Relaxed structures from a DFT study of O on As's site in BAs (F-43m)

They can include metastable forms and reference structures, such as a clean host or a free molecule. Learned potentials proposed many of the starting structures, and made any amorphous part.

A periodic cell (As26B27O, charge -2, net moment 1 μB), relaxed in r2SCAN with forces of up to 0.37 eV/Å left:
54
Lattice="-7.1767 0 7.1767 0 7.1767 7.1767 -7.1767 7.1767 0" pbc="T T T"
B -6.904 7.133 0.279
B -5.025 7.154 2.16
B -4.786 2.404 2.406
B -9.554 7.197 2.414
B -0.109 2.556 2.511
As -3.589 3.609 3.591
As -6.004 5.991 3.57
As -8.352 8.427 3.571
B -7.177 2.412 4.829
B -9.57 4.798 4.794
B -4.8 4.828 4.771
B -11.958 7.197 4.819
B -7.186 7.198 4.778
B -9.577 9.565 4.792
As -5.968 3.62 5.997
As -8.382 6.013 5.979
As -3.586 6.013 5.969
As -10.805 8.424 6.019
As -5.986 8.392 5.97
As -8.382 10.787 5.977
B -4.723 2.531 7.13
B -9.546 2.406 7.189
B -7.186 4.815 7.182
B -2.378 4.835 7.192
B -9.596 7.198 7.183
B -4.786 7.202 7.181
B -7.187 9.583 7.182
As -8.369 3.617 8.391
As -10.781 5.983 8.359
As -5.985 6.007 8.377
O -13.124 7.638 8.363
As -8.396 8.395 8.376
As -3.578 8.387 8.376
As -10.784 10.801 8.356
As -5.986 10.771 8.374
As -8.351 13.171 8.401
B -9.59 4.823 9.565
B -4.781 4.815 9.585
B -7.185 7.206 9.582
B -9.609 9.597 9.569
B -7.205 11.936 9.605
As -10.885 8.384 10.652
As -8.386 6.006 10.77
As -5.986 8.39 10.785
As -8.39 10.746 10.782
As -13.18 10.794 10.756
As -10.762 13.187 10.776
B -11.973 9.59 11.943
B -7.175 4.822 11.981
B -9.583 7.228 11.953
As -10.753 10.746 13.145
As -13.138 13.163 13.173
As -8.286 8.362 13.255
B -11.94 11.939 14.338

A periodic cell (As26B27O, charge +1), relaxed in r2SCAN with forces of up to 0.37 eV/Å left:
54
Lattice="-7.1767 0 7.1767 0 7.1767 7.1767 -7.1767 7.1767 0" pbc="T T T"
B -2.423 2.425 0.014
B -4.802 4.81 0.034
B -2.4 0.028 2.426
B -4.792 2.413 2.425
B -7.176 4.817 2.417
B -2.371 4.778 2.462
B -4.552 6.959 2.667
As -3.59 3.592 3.625
As -8.36 8.38 3.591
As -5.997 5.972 3.661
B -7.208 2.439 4.785
B -9.582 4.815 4.801
B -11.959 7.188 4.799
B -7.176 7.215 4.829
B -4.803 9.582 4.829
B -7.189 11.996 4.85
B -4.754 4.764 4.87
B -2.356 7.162 4.871
B -9.587 9.599 4.851
As -6.024 3.594 6.014
As -8.393 6.014 5.995
As -3.581 5.989 6.041
As -10.83 8.374 6.047
As -5.985 8.393 6.026
As -8.379 10.79 6.027
B -7.195 4.828 7.193
B -9.578 7.208 7.21
B -4.788 7.194 7.221
B -7.185 9.591 7.221
B -9.566 11.976 7.237
B -7.015 0.308 7.313
B -5.07 2.247 7.312
O -13.33 8.565 8.051
As -8.381 3.609 8.354
As -10.745 5.976 8.382
As -5.993 6.001 8.4
As -8.382 8.391 8.402
As -3.594 8.4 8.398
As -10.853 10.718 8.417
As -5.985 10.789 8.402
As -8.31 13.265 8.419
B -7.183 2.417 9.52
B -4.792 4.808 9.6
B -7.183 7.198 9.603
B -9.584 9.584 9.592
As -8.363 5.996 10.803
As -10.739 8.402 10.84
As -5.991 8.397 10.789
As -13.146 10.765 10.769
As -8.394 10.803 10.763
As -10.771 13.181 10.775
As -8.365 8.435 13.196
As -10.782 10.804 13.17
As -13.146 13.243 13.222

A periodic cell (As26B27O, net moment 1 μB), relaxed in r2SCAN with forces of up to 0.35 eV/Å left:
54
Lattice="-7.1767 0 7.1767 0 7.1767 7.1767 -7.1767 7.1767 0" pbc="T T T"
B -4.781 2.391 2.389
B -7.171 4.799 2.382
B -2.39 4.784 2.414
B -9.548 7.176 2.38
B -0.197 2.591 2.575
B -4.582 6.972 2.576
As -3.589 3.584 3.591
As -5.976 5.963 3.603
As -8.385 8.371 3.601
B -4.77 4.752 4.826
B -7.163 7.185 4.793
B -2.361 7.163 4.826
B -9.591 9.579 4.823
B -4.793 9.557 4.794
B -7.184 11.988 4.825
As -6.007 3.563 5.973
As -8.373 5.976 5.967
As -3.575 5.968 5.996
As -10.783 8.342 5.971
As -5.978 8.372 5.99
As -8.38 10.776 5.995
B -6.916 0.254 7.166
B -5.025 2.142 7.168
B -9.566 2.392 7.174
B -11.957 4.783 7.173
B -7.176 4.784 7.174
B -9.563 7.173 7.173
B -4.778 7.169 7.185
B -7.179 9.571 7.185
B -9.568 11.956 7.21
O -13.145 8.363 7.729
As -8.377 3.594 8.358
As -10.755 5.974 8.357
As -5.98 5.974 8.368
As -8.376 8.37 8.368
As -3.58 8.373 8.366
As -10.85 10.674 8.365
As -5.977 10.77 8.366
As -8.282 13.243 8.357
B -7.175 7.173 9.568
B -9.581 9.562 9.563
B -11.962 11.943 9.562
As -8.379 10.776 10.725
As -10.748 13.145 10.723
As -8.367 5.983 10.77
As -10.748 8.369 10.78
As -5.977 8.371 10.753
As -13.156 10.778 10.778
B -7.2 9.591 11.923
B -9.566 11.958 11.945
B -11.931 14.325 11.92
As -10.759 10.766 13.146
As -13.126 13.18 13.147
As -8.345 8.399 13.151
